compound, symmetry, system, theory, remark, result, lab value
RaSrI4, P2_12_12_1, -, HSEsol, -, calculated direct band gap 4.67 eV; calculated band gap with SOC 4.35 eV; ρ 5.10 g/cm³; decomposition energy (negative if stable) 27 meV atom⁻¹, -
NaGaTe2, I-42d, -, HSEsol, -, calculated direct band gap 2.34 eV; ρ 4.38 g/cm³; decomposition energy (negative if stable) 16 meV atom⁻¹, -
ordered InSb0.2As0.8, Imm2, -, DFT-HSE06, -, calculated direct band gap 0.07 eV, -
Si2P2S, Cc, -, HSEsol, -, calculated direct band gap 2.57 eV; ρ 2.54 g/cm³, -
LaGaOS2, Pbcm, -, DFT-HSE06, -, calculated direct band gap 3.08 eV, band gap = 3.0 eV (diffuse reflectance)
CuMg2GaS4, I-42m, -, r²SCANh, -, calculated direct band gap 2.85 eV; ρ 3.13 g/cm³; decomposition energy (negative if stable) 36 meV atom⁻¹, -
CoPS, P2_13, -, DFT-r2SCAN, -, calculated direct band gap 1.73 eV, -
ordered AuI0.5Br0.5, Cmme, -, DFT-HSE06, -, calculated direct band gap 2.25 eV, -
LaCuSe2, P21/c, -, DFT-HSE06, -, calculated direct band gap 1.69 eV, -
CaCeF6, Fm-3m, -, DFT-HSE06, -, calculated direct band gap 5.54 eV, -
AgMnSbBr6, Pnn2, -, r²SCAN+U+rVV10, -, calculated direct band gap 2.40 eV, -
Y3Si2O6Cl5, C2/m, -, DFT-HSE06, -, calculated direct band gap 6.19 eV, -
Hf4Sn3Te3S8, P3, -, DFT-HSE06, -, calculated direct band gap 0.36 eV, -
Mn2CrSe3, P6_3/mcm, -, DFT-HSE06, -, calculated direct band gap 1.05 eV, -
AgHgMnI5, P2_1, -, r²SCAN+rVV10, -, calculated direct band gap 1.56 eV, -
Cs5Au3Sn2, P-4, -, DFT-r2SCAN, -, calculated direct band gap 0.68 eV, -
As2O3, P1, -, r²SCAN+D4, -, calculated direct band gap 3.88 eV, "As2O3 (monoclinic, P21/c): band gap = 4.0 eV"
ZrF4, I4_1/amd, spin-restricted, DFT-r2SCAN, -, calculated direct band gap 6.51 eV, -
GeSiO4, C2, -, DFT-HSE06, -, calculated direct band gap 6.23 eV; ρ 2.49 g/cm³; decomposition energy (negative if stable) 43 meV atom⁻¹, -
ordered Hg0.2Zn0.8Te, I-4, -, HSEsol, -, calculated direct band gap 1.72 eV; calculated band gap with SOC 1.40 eV; ρ 6.30 g/cm³; decomposition energy (negative if stable) 3 meV atom⁻¹, -
ordered GeSe0.5S0.5, Pmn2_1, -, DFT-HSE06, -, calculated direct band gap 1.61 eV, "GeSe0.5S0.5 (alloy, Pnma): smallest direct gap = 1.38 eV (polarised absorption and photoreflectance)"
SrV2O6, C2/m, -, DFT-HSE06, -, calculated direct band gap 4.49 eV, -
BeBr2, Pmc21, -, HSE06+D3, -, calculated direct band gap 5.94 eV; ρ 3.97 g/cm³; decomposition energy (negative if stable) 15 meV atom⁻¹, "BeBr2 (orthorhombic, Ibam): density = 3.465 g/cm³ (298 K)"
VSe, P63/mmc, -, DFT-HSE06, -, calculated direct band gap 3.00 eV; ρ 5.76 g/cm³, -
LiScS2, Pm, -, DFT-HSE06, -, calculated direct band gap 2.13 eV, -
wolframite-type ScTaO4, P2/c, -, DFT-r2SCAN, -, calculated direct band gap 4.64 eV, -
Pb2S4O6(SO4), C2, -, DFT-PBE, -, calculated direct band gap 3.26 eV, -
PbS, Pnma, -, DFT-HSE06, -, calculated direct band gap 1.43 eV, "PbS (rocksalt, Fm-3m): smallest direct gap = 0.41 eV (300 K, direct)"
ottemannite (Sn2S3), Pnma, -, DFT-r2SCAN, -, calculated direct band gap 1.12 eV, -
Ni3O4, Cmmm, -, DFT-HSE06, -, calculated direct band gap 2.43 eV; ρ 5.76 g/cm³, -
PmNiO3, Pnma, -, r²SCAN+U, 4f levels left out, calculated direct band gap 0.44 eV, -
RaCaMo2O8, P-3m1, -, DFT-HSE06, -, calculated direct band gap 6.07 eV; ρ 4.14 g/cm³; decomposition energy (negative if stable) 19 meV atom⁻¹, -